RbSn3 (#194) by PBEsol (remark: doubtful) => density of states N(E) averaged over approximately EF ± 0.2 eV 0.483 states/eV per atom
AgCuSn (I4/mmm), Au substituting for Cu, 10% Au by r²SCAN => density of states N(E) averaged over approximately EF ± 0.4 eV 0.313 states/eV per atom
wurtzite BP by PBE => ΔEf -0.4 eV/atom [experiment: BP (F-43m): formation enthalpy = -115 kJ/mol (give or take 0.024, from β-rhombohedral boron and white phosphorus, at 298 K, by fluorine combustion calorimetry)]
In4Al2Se3S3 (#8) by HSE06@PBE => computed energy band gap 1.9 eV
Cd3Hg2S4Se (#8), neutral point defect Cu_i, 30 atoms per supercell, pure elements as reference by PBE (remark: doubtful) => formation energy E_f 1.0 eV
Cs3RbBr2I2 (R-3m), (10-10) surface, 4.5 Å film by PET-MAD-S 1.6 (machine-learned potential) => surface energy γ 0.2 J m⁻²
HgZnSeS (#156) by PET-OMAD-S (machine-learned potential) => atomic volume 24 Å³ per atom
Ga3Al5P8 (#156), point defect O_P (next to 2 Al and 2 Ga), sublattice concentration 1/16 by HSE03 (remark: doubtful) => total spin magnetic moment of the cell 0.500 Bohr magnetons, highest spin moment of any atom 0.084 Bohr magnetons
face-centered cubic Cd by PBE => atomic volume 23 Å³ per atom [experiment: Cd (P63/mmc): volume = 21.59 Å³/atom (diffraction)]
GeSi3 (P21/m), (010) surface, 7.8 Å film, hydrogen-capped by HSE06 => electron affinity 2.9 eV
Zr2Zn, (100)-cut slab, with a thickness of about 8 Å by PBE => WF 3.5 eV
Pb6S5Se (#12) by PBE (remark: doubtful: it includes the strain energy of another functional's geometry) => ΔEf -0.5 eV/atom